DFT results

ordered Sn0.25Ge0.375Si0.375 (Amm2)
functional: DFT (r2SCAN)
volume: 24.5 Å³/atom

AuK3Sn4 (Pmmn), at 2 GPa
functional: PET-OMat-S (machine-learned potential)
volume: 33.6 Å³/atom

rhombohedral KNbO3 (R3m), +1% biaxial strain in the (10-10) plane
functional: DFT-PBEsol
volume: 13.0 Å³/atom
lab value: unstrained KNbO3 (P4mm): volume 12.98 Å³/atom (diffraction)

TaVW6S12Se4 (Imm2)
functional: rVV10
volume: 19.4 Å³/atom

BaO4Tl2 (Cmcm)
functional: DFT-PBEsol
volume: 15.5 Å³/atom

CMoNZr (P4mm)
functional: DFT-PBEsol
volume: 11.1 Å³/atom

Bi2O2S (Pnnm), +1% biaxial strain in the (100) plane
functional: PET-OMat-S (machine-learned potential)
volume: 18.6 Å³/atom

ordered FeS0.25Te0.75 (P4mm), +1.5% biaxial strain in the (001) plane
functional: rev-vdW-DF2
volume: 20.5 Å³/atom

O6TeW (P4/mmm)
functional: DFT-PBEsol
volume: 13.7 Å³/atom

Ba2O7Sn2Sr (I4/mmm), at 10 GPa
functional: DFT (r2SCAN)
volume: 14.2 Å³/atom

Ba4CuMnSi6 (Fmm2)
functional: DFT-PBEsol
remark: not the ground state
volume: 24.7 Å³/atom

CrMn2Te6 (C2/m)
functional: rev-vdW-DF2
volume: 25.3 Å³/atom

α-Sn
functional: PET-OMat-S (machine-learned potential)
volume: 36.8 Å³/atom
lab value: volume 34.19 Å³/atom (diffraction)

In5Ga3N8 (C2/m)
functional: DFT-PBEsol
volume: 11.4 Å³/atom

BIn3Sb4 (R-3m), at 6 GPa
functional: DFT-PBEsol
volume: 22.3 Å³/atom

CaEuFe4Si4 (Cmmm), -1% biaxial strain in the (010) plane
functional: MACE-MPA-0 (machine-learned potential)
volume: 15.5 Å³/atom

CsI3In (R-3), +0.75% biaxial strain in the (0001) plane
functional: DFT-PBEsol
volume: 43.8 Å³/atom

As2Mo (C2/m), +2.4% biaxial strain in the (001) plane
functional: PET-OMAD-S (machine-learned potential)
volume: 17.0 Å³/atom
lab value: unstrained As2Mo (C2): volume 16.77 Å³/atom (diffraction)

Sn5C4O (Immm), -3% biaxial strain in the (001) plane
functional: DFT-PBEsol
volume: 13.2 Å³/atom

PtTe4V (P2/m)
functional: r2SCAN+D3(BJ)
volume: 25.8 Å³/atom

pyrite-type O2Zn, +3% uniaxial strain along [110]
functional: PET-OMat-S+D3(BJ) (machine-learned potential)
volume: 10.0 Å³/atom

Ba5La2SrZn8 (I4/mmm)
functional: PET-MAD-S 1.6 (machine-learned potential)
volume: 31.1 Å³/atom

S3SeTe3Zn7 (R3m)
functional: SevenNet-0 (machine-learned potential)
volume: 20.2 Å³/atom

orthorhombic CHN (Imm2)
functional: rVV10
remark: doubtful: two programs disagree under rVV10
volume: 12.6 Å³/atom

ZrNbCN (Pmma), +1% biaxial strain in the (001) plane
functional: TM
volume: 11.7 Å³/atom

ordered Mg0.8Zn0.2Se (R-3m)
functional: r2SCAN+D4
volume: 19.8 Å³/atom

C4Cl3CoO4Si (R3)
functional: HSE06+D3(BJ)
volume: 19.2 Å³/atom

MgVF6 (C2/m), +1% biaxial strain in the (100) plane
functional: DFT-PBEsol
volume: 13.7 Å³/atom

Co2Cr2Fe3 (Cm)
functional: DFT-PBEsol
volume: 10.7 Å³/atom

UReB3 (P63/mmc)
functional: LDA+SOC
volume: 11.0 Å³/atom
lab value: volume 11.40 Å³/atom (diffraction)

Ag2NbO4Tl (I-42m)
functional: SevenNet-l3i5 (machine-learned potential)
volume: 17.6 Å³/atom

CoCu3Hf4 (Pmm2)
functional: DFT (r2SCAN)
volume: 16.5 Å³/atom